Simulation summary

Compound	Symmetry	System	Method	Remark	Atomic volume [Å³/atom]	experimental value
wurtzite CdSe	P63mc, no. 186	-	PBE+D3	-	28	volume 28.05 Å³/atom (diffraction)
wurtzite BeTe	-	-	WC	-	22	-
Cu3PdN	Pm-3m	+3% biaxial strain in the (110) plane	DFT-PBEsol	-	12	-
Ba2PbGeF12	C2/m, no. 12	-	BLYP	-	16	-
Ti2Cl3I3	Amm2	-1% uniaxial strain along [100]	PBE+D3(BJ)	-	29	-
ordered Sn0.125Si0.875	R3, no. 146	pressurized to 6 GPa	DFT (LDA)	-	18	-
Bi2Te3	R-3m, no. 166	biaxially strained by -1.5% in the (0001) plane	GFN1-xTB (tight binding)	-	30	unstrained Bi2Te3 (R-3m): volume 33.87 Å³/atom (diffraction)
B2 TiRu	Pm-3m, no. 221	pressurized to 4.5 GPa	DFT-PBE	-	14	TiRu (Pm-3m) at ambient pressure: volume 14.42 Å³/atom (diffraction)
anatase-type SnO2	I41/amd, no. 141	-	DFT-r2SCAN	-	14	SnO2 (P42/mnm): volume 11.91 Å³/atom (diffraction)
ordered Ba0.5Sr0.5TiO3	P4mm, no. 99	biaxially strained by -1.5% in the (001) plane	optB88-vdW	-	13	-
D0a NbNi3	-	biaxially strained by +2.4% in the (010) plane	PET-MAD-S 1.6 (machine-learned potential)	-	12	unstrained NbNi3 (Pmmn): volume 12.32 Å³/atom (diffraction)
tetragonal CaTiO3	I4/mcm, no. 140	biaxially strained by +2% in the (001) plane	PET-MAD-S 1.6 (machine-learned potential)	-	11	unstrained CaTiO3 (I4/mcm): volume 11.76 Å³/atom (298 K, diffraction)
Na2PtH4	I4/mmm, no. 139	-	MACE-MPA-0 (machine-learned potential)	-	13	volume 13.49 Å³/atom (diffraction)
MgMnO2	R-3m, no. 166	-	DFT (LDA)	not the ground state	10	-
Cu2CdSnO4	P-3m1, no. 164	pressurized to 2 GPa	PET-OMat-S+D3(BJ) (machine-learned potential)	-	12	-
MoGeSi	P4/mmm, no. 123	biaxially strained by -0.75% in the (001) plane	DFT-PBE	-	14	-
TaAl	P4/mmm	+1% uniaxial strain along [001]	rSCAN	-	17	-
ordered Sn0.5Si0.5O2	C2, no. 5	-	SevenNet-0+D3(BJ) (machine-learned potential)	-	18	-
CrAlF5	Immm, no. 71	-	MACE-MPA-0 (machine-learned potential)	-	12	-
BiI3	C2/m	-	PBE+D3(BJ)	-	43	BiI3 (R-3): volume 42.23 Å³/atom (diffraction)
TaTiN2	P4/mmm, no. 123	biaxially strained by +2.4% in the (001) plane	DFT (LDA)	-	10	-
ordered Zr0.25Ti0.75O2	C222, no. 21	+1.5% axial strain in the [010] direction	rigid-ion Morse (force field)	-	12	-
SrSi6N8	Imm2, no. 44	-1.5% axial strain in the [001] direction	DFT-r2SCAN	-	12	unstrained SrSi6N8 (Imm2): volume 11.64 Å³/atom (diffraction)
CaCu5-type YCu5	P6/mmm, no. 191	-	DFT-PBE	-	15	volume 14.76 Å³/atom (diffraction)
InPS4	I-4, no. 82	-	DFT-PBEsol	-	23	volume 23.87 Å³/atom (diffraction)
BaSrVO4	Pna21	-	PBE+U	-	16	-
Cr2PGe	P-6m2, no. 187	-	DFT-PBE	-	13	-
BaSrCuO3	Imm2, no. 44	-	DFT-PBEsol	-	16	-
Cs2AgBiBr6	Fm-3m, no. 225	biaxially strained by -1.6% in the (001) plane	PET-MAD-S 1.6 (machine-learned potential)	-	36	-
Pb2SeTe	C2/m	-	DFT-PBEsol	-	31	-
Li2O	Fm-3m, no. 225	pressurized to 16 GPa	DFT-PBEsol	-	7	Li2O (Fm-3m) at ambient pressure: volume 8.18 Å³/atom (diffraction)
InGa3N3Sb	P3m1, no. 156	biaxially strained by -1% in the (0001) plane	rev-vdW-DF2	-	16	-